Ba2AuN [R-3m] was studied in HSE06, where its unit cell dimension a equals 4.066 Å, its c lattice constant equals 23.98 Å, its calculated density equals 7.048 g/cc, its mean nearest-neighbour (NN) spacing equals 2.940 Å and its min. internuclear distance equals 2.772 Å.

Within r2SCAN+SOC, neutral V(Sn) (site 2 of 2) in MgCd₂Sn₂Se₅ [Cm, monoclinic] (30 atoms/cell) is found to have a density of states within about 0.4 eV of the Fermi energy of 0.226 states/eV per atom.

The (110) surface of NiSi [Pmmn] (8.8 Å film) was studied in GGA-PBEsol, where its surface energy γ equals 1.16 J/m².

Sc(Mo) in wolframite-type MgMoO₄ [P2/c, monoclinic] (on 1 of 4 sublattice sites) was studied in r²SCAN, where its net spin magnetic moment per cell equals 3 Bohr magnetons and its largest local magnetic moment (spin contribution) equals 0.796 Bohr magnetons.

A neutral P vacancy in ZnPVO5 [C2/c] (32-atom cell, from the pure elements) was studied in HSE06, where its formation energy equals 7.11 eV.

Pd(Ni) (site 2 of 2) in RuNi₄Si₁₀ [C2/m, monoclinic] (on 1 of 12 sublattice sites) was studied in SevenNet-0 (machine-learned potential) (remark: doubtful: the cells may differ in a second way, such as a distortion that only some of them made, so their differences needn't come from the stated change), where its energy of substitution equals 0.21 eV.

A slab model of the (100) surface of ScCoC₂ (ca. 12 Å thick, outermost cobalt exchanged for nickel) was studied in HSE06, where its theoretical bandgap equals 0.00 eV.

Within HSE06, BaH₄O₂Br₂ [C2/c, monoclinic] is found to have a unit cell dimension a of 10.56 Å, a lattice constant b of 7.200 Å and a c lattice constant of 8.437 Å. In experiments on it, a = 10.429, b = 7.195, c = 8.375 Å (297 K, neutron diffraction study, on the paper's own axes).

Co substituting for Ni in Mn2Rh9Ni [P4/mmm] (1 in 4) was studied in GGA-PBEsol (remark: doubtful), where its density of states within about 0.4 eV of the Fermi energy equals 1.228 states/eV per atom, its spin polarization around the Fermi energy equals 26.13 %, its net spin magnetic moment per cell equals 11.62 Bohr magnetons and its largest local magnetic moment (spin contribution) equals 2.663 Bohr magnetons.

Neutral Rhᵢ in YRhBC [P4/nmm, tetragonal] (32 atoms/cell) was studied in r²SCAN, where its maximum displacement of a host atom from its unrelaxed position equals 0.347 Å.

Within PET-MAD-S 1.6 (machine-learned potential), MgLaIr2Ge2 [P-3m1] is found to have a V/N of 18.8 Å3/atom.

Within HSE06, Mg₄GaSn₅ [P4/mmm, tetragonal] is found to have a density of states within about 0.2 eV of the Fermi energy of 0.377 states/eV per atom.

ZnCdSe₄ [P2₁/c, monoclinic] was studied in LDA, where its electron effective mass equals 0.26 mₑ.

Within PET-MAD-S 1.6 (machine-learned potential), neutral V(Nb) (site 1 of 2) in Nb₃MoN₄ [P6̄m2, hexagonal] (pure-element reservoirs, 32-atom supercell) is found to have a formation energy of 1.85 eV.

A (1 0 1)-oriented surface of AgCu₉ [P4/mmm, tetragonal] (5.1-Å-thick slab) was studied in r²SCAN, where its mean nearest-neighbour (NN) spacing equals 2.446 Å, its slab thickness d between the centres of the outermost atoms equals 4.912 Å and its min. internuclear distance equals 2.392 Å.

Within HISS, S(O) in a sheet of NiO₂ (on 1 of 24 sublattice sites) (remark: doubtful) is found to have an E_vac − E_VBM of 9.69 eV.

Within HSE06, Fe₄Pt₄Pd₂MnNi₅ [P2/m, monoclinic] (remark: doubtful: it includes the strain energy of another functional's geometry) is found to have a ΔH_mix relative to Fe₂Pt₂PdNi₃ (C2/m) and Fe₂Pt₂PdMn₃ (C2/m) of -18.50 meV atom⁻¹.

Within r2SCAN-L, a (1 0 1)-oriented surface of Ta₂Al [I4/mcm, tetragonal] (13.9-Å-thick slab) (remark: doubtful: it includes the strain energy of another functional's geometry) is found to have a surface energy γ of 2.46 J/m².

Within MACE-MPA-0 (machine-learned potential), Sc₉Al₃O₂ [P3̄m1, trigonal] is found to have a B_0 of 75 GPa.

Within rVV10, a freestanding sheet of Nb₅Se₂ [I4/mmm, tetragonal] (2 ML) is found to have a cleavage energy E_cl of 0.56 J/m².

Pt₃Ni₂Au [P4/mmm, tetragonal] was studied in GGA-PBEsol, where its V/N equals 13.9 Å3/atom.

Within HSE12s, Ga2AlBN4 [P-42m] is found to have a theoretical largest energy gap near the Fermi level of 4.504 eV and a theoretical energy separation between the highest filled and lowest empty states of 4.504 eV.

La₂AlInO₂ [P4mm, tetragonal] was studied in N12, where its density of states within about 0.4 eV of the Fermi energy equals 0.460 states/eV per atom and its ΔH_mix relative to LaInO (P4/nmm) and LaAlO (P4/nmm) equals 9.487 meV atom⁻¹.

Within HSE06, neutral V(N) (site 1 of 5) in Ti₂W₄CN₅ [P3m1, trigonal] (pure-element reservoirs, 48-atom supercell) (remark: doubtful: it includes the strain energy of another functional's geometry) is found to have a formation energy of -0.34 eV.

Within r2SCAN+D3(BJ), a freestanding sheet of HfSnS₄ [C2/c, monoclinic] (2 ML) is found to have an EA of 5.68 eV.

A slab model of the (110) surface of MgScGa (ca. 9 Å thick, outermost scandium exchanged for lutetium) was studied in GGA-PBEsol, where its theoretical minimum direct band gap equals 0.182 eV.

A (0 1 0)-oriented surface of SrSbS₂I [P2₁/m, monoclinic] (7.9-Å-thick slab) was studied in GGA-PBEsol, where its E_vac − E_VBM equals 5.04 eV.

Within GGA-PBEsol, P(C) (site 1 of 2) in Ti₅C₄O [R3̄m, rhombohedral] (on 1 of 16 sublattice sites) is found to have a density of states within about 0.4 eV of the Fermi energy of 0.344 states/eV per atom.

Within MS-PBEl, La2Rh5B4 [Fmmm] is found to have a density of states within about 0.4 eV of the Fermi energy of 0.319 states/eV per atom.

Within GGA-PBEsol, a slab model of the (001) surface of CaCrO₃ (thickness: approx. 8 Å) (remark: not the ground state) is found to have a work function Φ of 4.73 eV.

Within r2SCAN+D3(BJ), neutral V(Cu) (site 1 of 2) in RbCuCl₃ [C2/c, monoclinic] (40 atoms/cell) is found to have a net spin magnetic moment per cell of 5 Bohr magnetons and a largest local magnetic moment (spin contribution) of 0.577 Bohr magnetons.

YSc₂Hf₃Ir₆ [Immm, orthorhombic] was studied in r²SCAN, where its aggregate shear-wave velocity V_S equals 2.157 km s⁻¹ and its elastic Debye temperature θ_D equals 277.7 K.